Simulation summary

When Cs2SnI6 (space group Fm-3m) (-2% uniaxial strain along [111]) is calculated with PET-OMat-S (machine-learned potential), the V/N is 48.4 Å³/atom. In experiments on unstrained Cs2SnI6 (Fm-3m), the volume is 43.67 Å³/atom (293 K, diffraction).